r²SCAN gives Pd2CoNiSb8 (P-1) (ε_biax = +0.75% in the (001) plane) a density of states within about 0.4 eV of the Fermi level of 0.430 states/eV per atom, an energy relative to the unstrained cell of 1.529 meV/atom and a mean in-plane stress, positive in tension of 1.386 GPa. r²SCAN+rVV10 gives Cu2MoSe4 (I-42m) (+2.4% shear deformation between [100] and [001]) a mean distance to the nearest neighbour of 2.375 Å, a shortest distance from Mo to its first shell of neighbours of 2.364 Å and a longest distance from Mo to its first shell of neighbours of 2.365 Å. PBEsol predicts that Ca3Y3As2PS3 (Cm) (remark: doubtful: the gap is so narrow that the bands may be inverted) has an electron effective mass of 0.26 electron masses. G0W0+BSE gives CCl3F3Ge (C2/m) (under uniaxial strain of +3% in the [100] direction, other dimensions fixed) (remark: doubtful: the step to a band edge, which was taken from another method's bands, may not hold here) an energy of the lowest bright exciton of 6.243 eV. SOGGA predicts that ScGe3 (Cmcm) has a calculated band gap of 0.00 eV. LDA gives C4Br4S3 (P-1) (+1.5% equibiaxial strain in (010), other strain components zero) a calculated smallest direct gap of 1.355 eV. In experiments on PuSe (Fm-3m), the bulk modulus is 98 GPa (high-pressure experiment). SevenNet-l3i5 (machine-learned potential) predicts that PuSe (Pm-3m) has a bulk modulus of 59 GPa. PBEsol gives Nb4Zn3 (P6/mmm) (remark: doubtful) a density of states within about 0.2 eV of the Fermi level of 0.638 states/eV per atom. HSE06+D3 predicts that SiH3F (P21/c) (+2.25% shear deformation between [001] and [010]) has a calculated smallest direct gap of 7.625 eV, an energy relative to the unstrained cell of -0.116 meV/atom and a shear stress of 0.035 GPa. LDA gives CdMnS2 (Cm) an electron effective mass of 1.24 electron masses. rVV10 predicts that Hf4Ta4TeSe3 (I4mm) has a density of states within about 0.4 eV of the Fermi level of 0.622 states/eV per atom, a shear modulus (Hill average) of 40.04 GPa, a Young's modulus (Hill average) of 98.36 GPa, an elastic constant C11 of 222.0 GPa, an elastic constant C13 of 30.24 GPa and an elastic constant C33 of 49.68 GPa. OFR2 predicts that Fr2PdF5 (P4/mmm) has a density of states within about 0.2 eV of the Fermi level of 0.072 states/eV per atom. r²SCAN+SOC gives Ta (Cccm) a density of states within about 0.2 eV of the Fermi level of 0.805 states/eV per atom. HSE06 predicts that BaCu2O2 (I41/amd) (+2% uniaxial strain along [001]) has a mean transverse strain of -0.952 %. LDA predicts that B2 NbRu (Pm-3m) (remark: doubtful: the cell is unstable against strain in DFT) has an elastic constant C11 of 163.2 GPa, an elastic constant C12 of 317.3 GPa and an elastic constant C44 of 77.24 GPa. PBEsol gives SnGe (C2/m) a volume of 22.6 Å³ per atom. In experiments on PuS (Fm-3m), the volume is 21.21 Å³/atom (diffraction). SevenNet-l3i5 (machine-learned potential) predicts that B2 PuS has a volume of 21.7 Å³ per atom. PBEsol gives RuCo2GeSi2 (Amm2) (+2% uniaxial strain along [001], other dimensions held) a magnetic moment of 0.23 μB per atom. r²SCAN gives Cd2Zn4SeTe5 (P3m1) (remark: without LO-TO splitting) a highest zone-center phonon of 220 cm⁻¹. r²SCAN predicts that Ti4MoCo (Cmmm) has a formation energy of -0.12 eV per atom. PBEsol+DMFT predicts that Zr2Fe2RhPdAl2 (P-4m2) (on the lattice of Ti2Fe2RhPdAl2) has a calculated band gap of 0.00 eV. r²SCAN predicts that MoRuCu (I4mm) has a density of 10.52 g/cm³, a mean distance to the nearest neighbour of 2.612 Å, a lattice constant a of 3.137 Å, a lattice constant c of 8.354 Å and a mean distance from the Mo site to its 10 nearest neighbours of 2.653 Å. MACE-MPA-0 (machine-learned potential) gives UPt2In (Fm-3m) (remark: not the ground state; without LO-TO splitting) a highest zone-center phonon of 124 cm⁻¹. BLYP gives LaKSeTe (R3m) an electron effective mass of 0.87 electron masses. PET-OMAD-S (machine-learned potential) gives Sc3Ga2Al3N8 (Cmm2) a shear modulus (Hill average) of 67.04 GPa, a Young's modulus (Hill average) of 177.7 GPa, a Poisson's ratio (Hill average) of 0.325, a longitudinal speed of sound in a polycrystal of 8.008 km/s, a transverse speed of sound in a polycrystal of 4.077 km/s and an elastic Debye temperature of 593.7 K. HSE06 predicts that Pb4SnSe2Te3 (Imm2) (ε_biax = +3% in the (010) plane) has a lattice constant a of 4.609 Å, a lattice constant b of 6.351 Å, a lattice constant c of 23.12 Å, a density of 7.302 g/cm³, a mean distance to the nearest neighbour of 3.069 Å and a shortest distance from Sn to its first shell of neighbours of 3.084 Å. PBEsol gives Ba2RuZnN (P4/mmm) a volume of 24.1 Å³ per atom. r²SCAN gives MnCu3Zn4 (P4/mmm) (ε_biax = +1.5% in the (100) plane) a magnetic moment of 0.47 μB per atom. PBEsol gives EuCa2Ga4 (Immm) a formation energy of -0.53 eV per atom. PBEsol gives AgCo4 (I4/m) (+3% biaxial strain in the (001) plane) a lattice constant a of 5.843 Å, a lattice constant c of 3.460 Å, a density of 9.660 g/cm³, a mean distance to the nearest neighbour of 2.465 Å, a shortest distance from Ag to its first shell of neighbours of 2.571 Å and a longest distance from Ag to its first shell of neighbours of 2.627 Å. Experiment gives unstrained PtCoO2 (delafossite 3R, R-3m) a band gap of 0 eV (metallic, no gap). r²SCAN+SOC predicts that PtCoO2 (R-3m) (uniaxially strained by -2% along [1-100]) has a calculated band gap of 0.00 eV. When C18H12N4 (P-1) is measured, a = 6.389, b = 7.608, c = 8.311 Å (single crystal, 295 K, single-crystal X-ray diffraction, on the paper's own axes). HSE06+D3 gives C18H12N4 (P-1) a lattice constant a of 6.402 Å, a lattice constant b of 7.489 Å, a lattice constant c of 8.149 Å, a density of 1.282 g/cm³, a mean distance to the nearest neighbour of 1.140 Å and a shortest distance from H to its first shell of neighbours of 1.081 Å.